Calculations on Zn2Sb(BO3)3 [P-3c1, trigonal] with DD-r2SCANH with spin-orbit coupling yield a DD-r2SCANH minimum direct gap minus fundamental gap of 0.53 eV.
With r2SCAN, we obtain for rutile TaO2 [P42/mnm] an elastic shear modulus of 115 GPa and a tensile modulus of 302 GPa.
Calculations on ordered Ga0.5Al1.5Te3 [Pm, monoclinic] with r2SCAN+rVV10 yield a bulk modulus K of 17 GPa.
With r2SCANh, we obtain for Sr12PdSn5O24 [P-1, triclinic] a V/N of 14.6 Å3/atom.
With r2SCAN, we obtain for Fe5Co4Si [R-3m, rhombohedral] a ρ_calc of 8.05 g/cm3, an E_hull (compound itself excluded from the hull) of 11 meV per atom, a cohesive energy (E_coh) of 4.95 eV atom⁻¹ and a DOS at E_F of 0.20 per eV per atom.
Calculations on Li2VF6 [C2/m, monoclinic] with r2SCAN+rVV10 (remark: the magnetic order is undecided) yield a net magnetic moment μ of 0.11 μB/atom.
Calculations on Pt8Be [I4/mmm, tetragonal] (compare: mixture) with BEEF-vdW yield a BEEF-vdW formation energy of -0.112 eV atom⁻¹, a σ(ΔE_f) over the BEEF-vdW ensemble of 0.049 eV atom⁻¹, a spread of ΔE = E − E(competing-phase mixture) of 24 meV per atom and an ensemble probability of stability against decomposition into its competing phases of 0.00 %.
With HSE06, we obtain for pyrochlore Cd2Ta2O7 a calculated lowest direct bandgap of 4.09 eV.
With r2SCAN+rVV10, we obtain for NaCu3S2 [Fd-3m, cubic] a V/N of 16.8 Å3/atom.
Calculations on K2NaSrCaY3Mn4O16 [P-1] with r2SCAN yield a ρ_calc of 4.71 g/cm3, an E_hull (compound itself excluded from the hull) of 44 meV per atom and a cohesive energy (E_coh) of 5.45 eV atom⁻¹.
Calculations on Zr4NbAgIn2 [I4/mcm] with r2SCAN yield a calculated energy band gap of 0.00 eV.
With r2SCAN+rVV10, we obtain for K3Mo4Tc2Sb3Se3 [Amm2] a bulk modulus K of 31 GPa.
Calculations on the ordered Ta0.25Nb0.75C(201) surface [Cmmm, orthorhombic] (sites: 1) with RPA, on RPBE's structures yield a ΔE_H* (RPA) of 0.14 eV.
With r2SCANh, we obtain for YAgBi22Al8O48 [P1, triclinic] an enthalpy of formation of -1.75 eV atom⁻¹.
With r2SCAN, we obtain for Zr28Ti8In8Pb6SnC20Bi6 [Cm, monoclinic] (no spin) a ρ_calc of 7.68 g/cm3, a cohesive energy (E_coh) of 5.97 eV atom⁻¹ and a DOS at E_F of 0.289 per eV per atom.
With r2SCAN, we obtain for ZnGa17N18 [Cm, monoclinic] a ρ_calc of 6.08 g/cm3, an E_hull (compound itself excluded from the hull) of 36 meV per atom, a cohesive energy (E_coh) of 4.36 eV atom⁻¹ and a DOS at E_F of 0.13 per eV per atom.
With learned potential, on a structure that it relaxed and DFT didn't, we obtain for the ZrMo2C2(0001) surface [R-3m, rhombohedral] an E_ads of CO (MLIP energy and geometry, no DFT relaxation) of -1.79 eV.
With r2SCAN+rVV10, we obtain for CaHgC4 [P6/mmm] a bulk modulus K of 109 GPa.
Calculations on Ba2Hg5In [Pmmn, orthorhombic] with r2SCAN yield a ρ_calc of 9.49 g/cm3, an E_hull (compound itself excluded from the hull) of 18 meV per atom, a cohesive energy (E_coh) of 1.59 eV atom⁻¹ and a DOS at E_F of 0.55 per eV per atom.
Calculations on the (210) surface of Ca3AgO [Pm-3m] with r2SCAN yield a γ_surf of 0.78 J/m².
Calculations on KAcTe2 [R-3m, rhombohedral] with r2SCAN+rVV10 yield an enthalpy of formation of -1.76 eV atom⁻¹.
With r2SCAN, we obtain for LiRhAl2 [Fm-3m, cubic] a V/N of 13.5 Å3/atom. In the lab, it shows a volume of 13.35 Å³/atom (diffraction).
Calculations on Ba2Cu2Ga [Immm, orthorhombic] with PBEsol yield a net magnetic moment μ of 0.00 μB/atom.
With r2SCAN, we obtain for the TiV2Tc2(001) surface [P4/mmm, tetragonal] a γ_surf of 2.81 J/m².
With r2SCAN, we obtain for AlF3 [Pmmn, orthorhombic] a bulk modulus K of 42 GPa. When AlF3 (R-3c) is measured, the bulk modulus is 53.06 GPa (powder, 295 K, diamond-anvil X-ray diffraction).
Calculations on TiSn4Ge3O12 [I-42d] with DD-RSH-CAM with spin-orbit coupling yield a calculated bandgap difference (lowest direct − fundamental, DD-RSH-CAM) of 0.00 eV.
With r2SCAN, we obtain for BiNb3O9 [P2_1, monoclinic] (no spin) a V/N of 13.1 Å3/atom.
With r2SCAN+rVV10, we obtain for CdSe [P3121] an elastic shear modulus of 18 GPa and a tensile modulus of 40 GPa. Experiment gives CdSe (P63mc) a shear modulus of 15.3 GPa and a Young's modulus of 50 GPa.
With r2SCAN, we obtain for KLaZr7O16 [R3] a V/N of 12.8 Å3/atom.
Calculations on CdBeTe2 [P-4m2, tetragonal] with r2SCAN yield a V/N of 28.5 Å3/atom.
Calculations on YAl3Te6 [P2/m, monoclinic] with r2SCAN+rVV10 yield a bulk modulus K of 29 GPa.
With G₀W₀@r2SCAN, before the exciton, we obtain for Na3O(N3) [P4/mbm, tetragonal] a calculated QP gap E_g (G₀W₀, no e–h interaction) of 4.26 eV.